Calculations on ordered Sc0.5In0.5N in P4/mmm, tetragonal with HSE03 yield a calculated smallest direct gap of 1.929 eV. Calculations on In2Si2O7 in C2/m with LDA (remark: doubtful) yield a reciprocal of the direction-averaged inverse hole effective mass of 2.045 m₀. Calculations on Ta1 Te8 W1 in P422, tetragonal (uniaxial [001] strain of -0.5%) with PBE yield an atomic volume of 30 A^3/atom. With PBE, we obtain for CaF2 in Fm-3m (+1.5% uniaxial strain along [110]) (remark: without LO-TO splitting) a highest phonon wavenumber at q = 0 (without LO–TO splitting) of 312 1/cm. In experiments on unstrained CaF2 (fluorite, Fm-3m), the highest zone-centre phonon is 323 cm⁻¹ (single crystal, 300 K, Raman spectroscopy). With PBEsol, we obtain for ordered Mg0.25Cd0.25Zn0.5S in P3m1, trigonal (-2% equibiaxial strain in (0001)) an atomic volume of 21 A^3/atom. Calculations on B2 C1 Mn1 W3 in Cmcm, orthorhombic with PBE yield a lattice parameter a of 3.134 angstrom, a unit-cell parameter b of 8.692 angstrom and a c of 10.71 angstrom. Calculations on Ta2VN3 in P-62m with PBE yield a density ρ of 11.46 g cm⁻³, an avg. NN distance rNN of 2.011 angstrom, a lattice parameter a of 5.133 angstrom, a c of 2.889 angstrom and a mean V-site bond distance (CN = 3) of 1.935 angstrom. With PBE, we obtain for ordered GaAs0.75P0.25 in P-43m, cubic a calculated smallest direct gap of 0.485 eV. Experiment gives GaAs0.75P0.25 (alloy, F-43m) a band gap of 1.72 eV (film, photoluminescence). With PET-MAD-S 1.6 (machine-learned potential), we obtain for Zn2HfSnN4 in Pc (+1.5% uniaxial strain along [010], other dimensions held) an energy difference ΔE with respect to the unstrained lattice of 2.076 meV per atom and a uniaxial tensile stress (negative in compression) of 3.299 GPa. With RPBE, we obtain for Ba3Ti2PbO9 in Cmmm an atomic volume of 15 A^3/atom. Calculations on ordered Sn0.25Si0.75O2 in C2, monoclinic with PBE yield a formation energy per atom of -2.4 eV per atom. Calculations on AuBe5-type ZrNi5 (-0.8% equibiaxial strain in (111)) with PET-OMat-S (machine-learned potential) yield an atomic volume of 12 A^3/atom. With AM05, we obtain for Ni4GeSi3 in R3 (-2% biaxial strain in the (0001) plane) a DOS within ~0.2 eV of EF of 0.401 states/eV per atom. Calculations on pyrochlore Y2V2O7 with r2SCAN yield a magnetization M of 0.2 μB per atom. With Tersoff (force field), we obtain for ordered Si0.125Ge0.875 in Amm2, orthorhombic (under uniaxial strain of +2% in the [010] direction, other dimensions fixed) an energy difference ΔE with respect to the unstrained lattice of 4.408 meV per atom and a uniaxial tensile stress (negative in compression) of 3.122 GPa. With r2SCAN, we obtain for Fe1 Sb1 in P63/mmc, hexagonal (ferromagnetically ordered) (remark: doubtful: it includes the strain energy of another functional's geometry) a formation energy per atom of 0.2 eV per atom. When Fe1 Sb1 (P63/mmc) is measured, the formation enthalpy is -10 kJ/mol. With LDA, we obtain for Ga1 In2 P3 in Cc, monoclinic a density ρ of 4.732 g cm⁻³, an avg. NN distance rNN of 2.401 angstrom, a lattice parameter a of 6.956 angstrom, a unit-cell parameter b of 12.07 angstrom, a c of 6.944 angstrom and an angle β between the conventional lattice vectors a and c of 109.3 degrees. Calculations on AgCoMnF6 in P321 with PBE+U yield an atomic volume of 13 A^3/atom. Calculations on In3GaP4 in Amm2 (+2.25% shear strain between [100] and [010]) with PBEsol yield an energy difference ΔE with respect to the unstrained lattice of 0.908 meV per atom and a shearing stress (τ) of 0.536 GPa. Calculations on Rb2PbClF6 in Fm-3m with PET-MAD-S 1.6 (machine-learned potential) yield a lowest Γ-point phonon frequency excluding acoustic modes (imaginary reported as negative) of -91.15 1/cm. Calculations on F1 N1 Zr1 in F-43m, cubic (uniaxial [001] strain of -1%) with PET-OMat-S (machine-learned potential) yield an atomic volume of 12 A^3/atom. With r2SCAN, we obtain for YAl3InN5 in Imm2 a calculated bandgap of 1.9 eV. With PBE+D3(BJ), we obtain for Hf1 Se4 V1 in P-3m1, trigonal (-1% equibiaxial strain in (0001)) a lattice strain Δd/d0 of the (0001) planes of 0.563 %. With MACE-MPA-0 (machine-learned potential), we obtain for O1 Se1 Ta1 in Cmmm, orthorhombic a Hill shear modulus of 63.33 GPa, a Hill-averaged Young's modulus of 164.2 GPa, a Poisson's ratio (Voigt–Reuss–Hill average) of 0.296, an aggregate compressional wave velocity VP of 4.909 km s⁻¹, a transverse elastic wave velocity in the polycrystal of 2.641 km s⁻¹ and an elastic-constant Debye temperature TD of 342.6 K.